First-principles data

tetragonal LaCuOS(100) surface (space group P4/nmm, #129), t_film = 8.0 Å / PBEsol+U+D3 / electron affinity 2.29 eV
delafossite AgInO2 (space group R-3m, #166), P on the O site (P_O), substitution level 1/14 / PBE+D3(BJ) (remark: doubtful: it includes the strain energy of another functional's geometry) / substitution energy 4.35 eV
orthorhombic Sn2Si3CGe4(010) surface (space group Imm2, #44), t_film = 7.9 Å / PBEsol / work function 4.73 eV
tetragonal Co2B(101) surface (space group I4/mcm, #140), t_film = 4.8 Å / PBEsol / magnetic moment 0.72 μB/atom
hexagonal Zr3Cu3AuPb2 (space group P-62m, #189) / SevenNet-l3i5 (machine-learned potential) / formation energy -0.14 eV/atom
Y2ScAlO6 (space group R-3) / PBE / elastic constant C33 229.7 GPa / elastic constant C44 59.81 GPa / highest zone-centre vibration of the computed cell 688.3 cm⁻¹ / Poisson's ratio (Hill average) 0.271 / longitudinal speed of sound in a polycrystal 7.058 km/s / transverse speed of sound in a polycrystal 3.957 km/s
orthorhombic TiWGe2Si2 (space group F222, #22) / PBEsol / density of states within about 0.2 eV of the Fermi level 0.396 states/eV per atom
Rb3As (space group P63/mmc), Ge substituting for As, 1 in 6 / r2SCAN / substitution energy 2.25 eV
Al3InGa2TeSe5, 2D form / HSE06 (remark: doubtful) / ionization potential 6.36 eV
hexagonal NbSeTe (space group P63mc, #186), 2D form, 5 ML / PBE (remark: doubtful) / work function 5.23 eV
fluorite-type CoSi2(110) surface (space group Fm-3m, #225), t_film = 9.5 Å / WC / work function 4.96 eV [observed: CoSi2 (Fm-3m): work function = 4.62 eV (polycrystal)]
AuCuSn2 (space group P-6m2), Pb substituting for Sn (next to 6 Au), 1 in 16 / PBEsol / lattice constant a 4.236 Å / lattice constant c 10.56 Å / mean distance from the doped site to its 6 nearest neighbours 2.916 Å / change in volume per atom 0.629 %
PtNi2Cu2Al5 (space group P3m1) / LDA / lowest optical phonon at the zone centre (negative if imaginary) 74.54 cm⁻¹
tetragonal YInN2(110) surface (space group P4/mmm, #123), t_film = 11.9 Å / PBE / theoretical band gap 0.00 eV
MoSiC2 (space group P63mc), (11-20) surface, 6.2 Å film / PBEsol / density of states within about 0.2 eV of the Fermi level 0.403 states/eV per atom
cubic RuCoAl2 (space group Fm-3m, #225), Cu on the Ru site (Cu_Ru), substitution level 1/8 / r2SCAN (remark: doubtful) / substitution energy 0.68 eV
Cs2PdI6 (space group Fm-3m), neutral Pd vacancy, 36-atom cell / HSE03 / largest spin moment on one atom 0.270 μB
hexagonal ZnTiO3(0001) surface, t_film = 4.6 Å / LDA / theoretical smallest direct gap 3.107 eV [observed: bulk ZnTiO3 (R-3): band gap = 3.1 eV]
WS3 (space group Pm-3m), Nb substituting for W, 1 in 8 / r2SCAN / lattice constant a 4.674 Å / mean distance from the doped site to its 6 nearest neighbours 2.375 Å / change in volume per atom 1.045 %
triclinic Ti6CN5 (space group P-1, #2), neutral native C interstitial (C_i), 24-atom supercell, referenced to the pure elements / PBEsol / formation energy 6.11 eV
tetragonal CoNiSi4 (space group P4/mmm, #123) / PBEsol / lattice constant a 3.776 Å / lattice constant c 5.324 Å
stishovite (SiO2) (space group P42/mnm), (100) surface, 6.3 Å film / LDA (remark: doubtful: it includes the strain energy of another functional's geometry) / surface energy 1.80 J/m2 [observed: SiO2 (amorphous): mean surface energy = 0.27 J/m² (surface enthalpy)]
cubic Sr4Bi3 (space group I-43d, #220), In on the Bi site (In_Bi), x_In = 8.33% / PBE (remark: doubtful: the cells may differ in a second way, such as a distortion that only some of them made, so their differences needn't come from the stated change) / lattice constant a 10.26 Å / mean distance from the doped site to its 8 nearest neighbours 3.666 Å / change in volume per atom 1.365 %
monoclinic AlBN2(010) surface (space group Cm, #8), t_film = 6.8 Å / HSE06@PBE / electron affinity 2.40 eV
rhombohedral InGaMgO4(11-20) surface (space group R3m, #160), t_film = 5.0 Å / PBE / theoretical band gap 1.64 eV
orthorhombic ordered In0.5Ga0.5N(100) surface (space group Pmn21, #31), t_film = 6.8 Å / PBE+D3(BJ) / theoretical smallest direct gap 0.924 eV [observed: In0.5Ga0.5N (alloy, wurtzite, P63mc): band gap = 1.75 eV (film, 295 K, optical absorption)]
SiC (space group Cmc21), N substituting for C (site 1 of 2), under +2% of biaxial strain in the (11-20) plane, 1 in 16 / TPSS (remark: doubtful: it includes the strain energy of another functional's geometry) / substitution energy 0.28 eV
orthorhombic Ba2OI2 (space group Ibam, #72), neutral missing I atom (v_I), supercell size: 30 atoms / PBE+D3 / net spin moment of the cell 0.988 μB / largest spin moment on one atom 0.252 μB
monoclinic NaY2ScS4(010) surface (space group C2/m, #12), t_film = 3.9 Å / PET-OMat-S (machine-learned potential) / surface energy 0.79 J/m2
rhombohedral Ti3VC2N2 (space group R3m, #160) / PET-OMAD-S (machine-learned potential) / elastic constant C44 188.0 GPa / Poisson's ratio (Hill average) 0.241
monoclinic NbWS2Se2 (space group Cm, #8), 2D form, number of layers: 1 / r2SCAN+D3(BJ) / theoretical band gap 0.00 eV
orthorhombic ordered NbAs0.5P0.5 (space group Imm2, #44) / PET-MAD-S 1.6 (machine-learned potential) / bulk modulus 163 GPa